First-principles data

* SnGaRu2Sc4 (space group R-3m, rhombohedral), Cd replacing Ga, 1 of 4 replaced: r²SCAN lattice constant a 4.696 Å, lattice constant c 23.07 Å, mean distance from the doped site to its 8 nearest neighbours 2.874 Å, change in volume per atom 0.899 %
* Ho2CF2 (space group P-3m1, trigonal): GGA-PBEsol lattice constant a 3.607 Å, lattice constant c 6.379 Å, density 8.775 g/cm³, mean distance to the nearest neighbour 2.373 Å, shortest distance between two atoms 2.345 Å; vs experiment: a = 3.64, c = 6.32 Å (powder XRD)
* Cu3PS4 (space group I-42m, tetragonal), Si replacing P, 1 of 4 replaced: r²SCAN lattice constant a 5.184 Å, lattice constant c 10.24 Å, mean distance from the doped site to its 4 nearest neighbours 2.137 Å, change in volume per atom 0.420 %
* hexagonal Pd2Ge, Ag replacing Pd (11-fold site), 16.7% Ag substitution: r²SCAN lattice constant a 6.842 Å, lattice constant c 3.400 Å, mean distance from the doped site to its 11 nearest neighbours 2.824 Å, change in volume per atom 2.111 %
* K2ScTlCl6 (space group R3), Sr substituting for K (site 1 of 2), 1 in 8: r²SCAN lattice constant a 7.473 Å, lattice constant c 19.64 Å, mean distance from the doped site to its 6 nearest neighbours 2.918 Å, change in volume per atom 0.083 %
* BaAgAl2 (space group C2/m): r²SCAN lattice constant a 7.758 Å, lattice constant b 4.480 Å, lattice constant c 6.747 Å, density 4.588 g/cm³, mean distance to the nearest neighbour 2.892 Å, mean distance from Ag to its 6 nearest neighbours 2.653 Å
* SrRuFeGe2 (space group I-4m2), Ga substituting for Ge, 25% Ga: GGA-PBEsol lattice constant a 4.063 Å, lattice constant c 10.97 Å, mean distance from the doped site to its 4 nearest neighbours 2.454 Å, change in volume per atom 0.533 %
* Ru7Hf4Ge6 (space group Im-3m, cubic), Y replacing Hf, 1 of 8 replaced: r²SCAN lattice constant a 8.131 Å, mean distance from the doped site to its 12 nearest neighbours 2.937 Å, change in volume per atom 0.977 %
* La4NS3Cl3 (space group P63mc), O substituting for N, 1 in 4: r²SCAN lattice constant a 9.430 Å, lattice constant c 7.048 Å, mean distance from the doped site to its 4 nearest neighbours 2.369 Å, change in volume per atom -0.295 %
* Rb2Ag2SeTe (space group P-6m2), Cu substituting for Ag (next to 3 Te), 1 in 8: r²SCAN lattice constant a 4.652 Å, lattice constant c 10.14 Å, mean distance from the doped site to its 3 nearest neighbours 2.557 Å, change in volume per atom -1.421 %
* Bi2AlIn (space group I-42d, tetragonal): r²SCAN lattice constant a 6.580 Å, lattice constant c 13.02 Å
* D022 Al3Ti (space group I4/mmm, tetragonal), In replacing Ti, 1 of 16 replaced: r²SCAN lattice constant a 3.853 Å, lattice constant c 8.513 Å, mean distance from the doped site to its 12 nearest neighbours 2.907 Å, change in volume per atom 0.975 %